First-principles data

HSE06@PBE predicts that Ba1 O6 Sr1 Zr2 (#121) has a computed energy band gap of 5.33 eV.
GGA-PBE gives Al1 Nb1 Ni1 (#38) a mean atomic volume of 14.3 Å^3/atom.
GGA-PBEsol gives O5 Sn1 W1 (#6) (ε_biax = -0.5% in the (001) plane) a longest O–X distance (X = first-shell neighbor) of 2.171 Å and a perpendicular strain ε⊥ along the (001) normal of 0.147 %.
MACE-MPA-0 (machine-learned potential) predicts that Ti (Im-3m) (at 2 GPa) has a C11 of 89.00 GPa, a C12 of 110.0 GPa and a C44 of 33.04 GPa.
r²SCAN predicts that hcp Cu (P63/mmc) has a lowest ω_opt(Γ) (< 0 if imaginary) of 114.5 cm-1.
AM05 gives C2 Nb1 Si1 (#160) a density of states within about 0.2 eV of the Fermi energy of 0.458 states/eV per atom and an average band velocity magnitude at EF of 3.407 10⁵ m/s.
GGA-PBEsol predicts that rock-salt zirconium monophosphide has a crystal density of 5.663 g/cc, a mean nearest-neighbour distance of 2.617 Å, a lattice parameter a of 5.233 Å and an average of the 6 shortest interatomic distances from the P site of 2.617 Å. As measured, ZrP (Fm-3m) has a density of 5.43 g/cm³ (α, X-ray) and a = 5.27 Å (diffraction).
LDA predicts that ordered Sc0.8Al0.2N (#166) has a formation energy per atom of -2.14 eV atom⁻¹.
GGA-PBE gives β1-NiZn (P4/mmm) a density of states within about 0.2 eV of the Fermi energy of 0.322 states/eV per atom and an average band velocity magnitude at EF of 7.044 10⁵ m/s.
GGA-PBEsol gives a free-standing 2D crystal of Bi1 Sb1 Se3 an electron effective mass m* of 0.11 mₑ.
GFN1-xTB (tight binding) gives ordered InP0.4As0.6 (#44) a G_Hill of 18.16 GPa, a Hill Young's modulus EH of 49.36 GPa, a polycrystalline Poisson's ratio ν (Hill average) of 0.359, a Vickers hardness (empirical model) of 2.743 GPa, a polycrystalline longitudinal sound velocity of 3.978 km/s and a polycrystalline transverse sound velocity of 1.866 km/s.
LDA predicts that K1 Mn1 P1 (#129) (ε_biax = -3% in the (001) plane) (remark: not the ground state) has a magnetization M of 0.50 μB per atom.